DFT results

## Br4CaCl2Li2Mg [P1]
DFT-r2SCAN results
volume: 24.8 Å^3/atom

## N4NbTi2Zr [Pmm2]
SevenNet-l3i5 (machine-learned potential) results
volume: 10.5 Å^3/atom

## HfMg2O4 [Fd-3m], at 16 GPa
PET-MAD-S 1.6 (machine-learned potential) results
volume: 10.4 Å^3/atom

## KMgSb [P4/nmm]
DFT-PBEsol results
volume: 31.3 Å^3/atom
expt.: volume = 31.65 Å³/atom (diffraction)

## AgAuNa2Se2 [P-6m2]
DFT-PBEsol results
volume: 22.4 Å^3/atom

## CaS4Sr3 [P4/mmm]
PBEsol+D3 results
volume: 25.2 Å^3/atom

## GaTe2Y [Amm2]
DFT (LDA) results
volume: 24.9 Å^3/atom

## SrMg2N2 [P-3m1], -1.5% uniaxial strain along [1-100]
DFT-PBEsol results
volume: 14.1 Å^3/atom

## AuBa3Ca [Pm-3m]
DFT-PBEsol results
volume: 50.4 Å^3/atom

## PtRhTi [Imm2]
DFT-HSE06 results
volume: 14.8 Å^3/atom

## CdPb5S5Se [P3m1], +2% uniaxial strain along [0001]
DFT-PBEsol results
volume: 25.2 Å^3/atom

## MgNiO2 [Pmmm]
DFT-HSE06 results
volume: 9.1 Å^3/atom

## vanadium aluminium carbide MAX phase [P63/mmc], -2% uniaxial strain along [11-20]
DFT (LDA) results
volume: 11.3 Å^3/atom

## In2Al4N5P [P3m1]
DFT-PBEsol results
volume: 13.4 Å^3/atom

## AlN (aluminium nitride) [Fm-3m], -1% biaxial strain in the (110) plane
r2SCAN+rVV10 results
volume: 8.0 Å^3/atom
expt.: unstrained AlN (P63mc): volume = 10.43 Å³/atom (diffraction)

## pseudobrookite magnesium dititanate
DFT-PBEsol results
volume: 11.3 Å^3/atom
expt.: volume = 11.37 Å³/atom (diffraction)